Calculated properties

[PBEsol+D3(BJ)] CH4N2Se (P21212), at 2 GPa: theoretical band gap = 2.3 eV
[PBEsol] CuNb2 (I4/mcm): density of states within about 0.2 eV of the Fermi level = 0.889 states/eV per atom
[LDA] Al4GeSb2Se (I-42m): mean electron effective mass = 0.12 electron masses
[HISS] Al6Co3Ni (Amm2): density of states within about 0.2 eV of the Fermi level = 0.104 states/eV per atom, spin polarisation near the Fermi level = 54.70 %, largest spin moment on one atom = 1.491 μB
[MACE-MPA-0 (machine-learned potential)] CoIr2W (P4/mmm): volume = 14 Å³ per atom
[PET-OMat-S (machine-learned potential)] FeIrLaSi2 (F222), I-4m2 order: volume = 17 Å³ per atom
[r²SCAN] Hg4PbS5 (I4/mmm), at 0.5 GPa: volume = 22 Å³ per atom
[HSE06] Br4Cl2Cs2S (I4/mmm): mean electron effective mass = 0.56 electron masses
[HISS] CaO6PPd (P312), -2.4% biaxial strain in the (0001) plane (remark: doubtful: the average over energy may be far from the value at the Fermi level itself, and can even change the other way): density of states within about 0.2 eV of the Fermi level = 0.468 states/eV per atom
[MACE-MPA-0 (machine-learned potential)] AgAl2CuNi2 (Amm2) (remark: doubtful: it relaxed to a cell whose proportions differ from the given one's by over 8%; without LO-TO splitting): highest zone-center phonon frequency = 305 cm⁻¹
[optB88-vdW] TaTe2 (R3m), at 6 GPa: theoretical band gap = 0.0 eV [measured: TaTe2 (C2/m) at ambient pressure: band gap = 0 eV (metallic, no gap)]
[PBEsol] Al4Ga2N3P3 (Cm), -2% biaxial strain in the (100) plane: volume = 15 Å³ per atom
[r²SCAN+D3(BJ)] SnTiPtSe6 (P312): volume = 24 Å³ per atom
[r²SCAN] HoBi2O4Cl (P4/mmm): net magnetic moment = 0.5 μB per atom
[PET-OMat-S+D3(BJ) (machine-learned potential)] C12H8O2S (C2/c): volume = 10 Å³ per atom [measured: volume = 10.61 Å³/atom (173 K, diffraction)]
[PBEsol] U3ReO12 (Im-3m): lattice constant a = 8.102 Å, density = 6.820 g/cm³, mean distance to the nearest neighbour = 1.969 Å
[r²SCAN] Cs3NbO4 (Imm2), -1.5% biaxial strain in the (001) plane: mean electron effective mass = 0.55 electron masses
[rVV10] C5H5BO4 (P21/c), -1.2% biaxial strain in the (001) plane: mean electron effective mass = 5.04 electron masses
[HSE06] Pd10SeS7 (P1), +2% uniaxial strain along [010], other dimensions held: theoretical band gap = 0.0 eV
[HSE06] high-temperature barium metasilicate, +2.4% biaxial strain in the (001) plane, other dimensions held: theoretical smallest direct gap = 6.244 eV, median energy of the optical transitions = 12.98 eV
[LDA] AsKSn (P63mc): volume = 29 Å³ per atom [measured: volume = 31.13 Å³/atom (diffraction)]
[r²SCAN] In6WO12 (R-3): formation energy = -2.0 eV per atom
[WC] Ag5Li3 (P4/mmm), +1% biaxial strain in the (110) plane: density of states within about 0.2 eV of the Fermi level = 0.341 states/eV per atom
[TASK] GeSrTe2 (P4/mmm): hole mass (harmonic mean over directions) = 0.108 m_e
[r²SCAN] HfP2Sc (R-3m): density of states within about 0.2 eV of the Fermi level = 0.340 states/eV per atom, mean Fermi velocity = 7.009 10⁵ m/s, shear modulus (Hill average) = 82.92 GPa, Young's modulus (Hill average) = 204.0 GPa, elastic constant C11 = 232.2 GPa, elastic constant C12 = 62.64 GPa
[MS-B86bl] LiLuNiPb (F-43m), +1.5% biaxial strain in the (001) plane (remark: doubtful: the gap is so narrow that the bands may be inverted): mean electron effective mass = 0.62 electron masses
[r²SCAN+D3(BJ)] sulphur (P21/c): hole mass (harmonic mean over directions) = 1.188 m_e
[PBEsol] FeO6RuSr2 (C2/m), -0.5% uniaxial strain along [100] (remark: doubtful): energy relative to the unstrained cell = 0.081 meV/atom, uniaxial stress, positive in tension = -0.930 GPa
[HSE06] AsBePRb4 (P1): theoretical band gap = 1.5 eV
[PBEsol] MgS2V (C2/m): elastic Debye temperature = 507.5 K
[PBEsol] Ge5Sn7 (Cm): formation energy = 0.1 eV per atom
[r²SCAN+rVV10] monoclinic Co2Na2O6Te: net magnetic moment = 0.5 μB per atom